{"formula": "Ga₂Si₂O₇", "sg": "C2/c", "xc": "TPSS", "remark": "doubtful: it includes the strain energy of another functional's geometry", "E_form [eV/atom]": -2.4}
{"formula": "hafnium(IV) oxide (HfO₂)", "sg": "P4₂/nmc", "case": "-1% biaxial strain parallel to (001)", "xc": "GGA-PBE", "mean atomic volume [Å^3/atom]": 11, "measured": "unstrained HfO2 (P21/c): volume 11.53 Å³/atom (diffraction)"}
{"formula": "La5Sb3", "sg": "P63/mcm", "xc": "SevenNet-l3i5 (machine-learned potential)", "mean atomic volume [Å^3/atom]": 33}
{"formula": "AlGa3N4", "sg": "P3m1", "case": "-1.5% uniaxial strain along [11-20]", "xc": "PET-OMAD-S (machine-learned potential)", "lowest Γ-point phonon frequency excluding acoustic modes (imaginary reported as negative) [1/cm]": 100.1}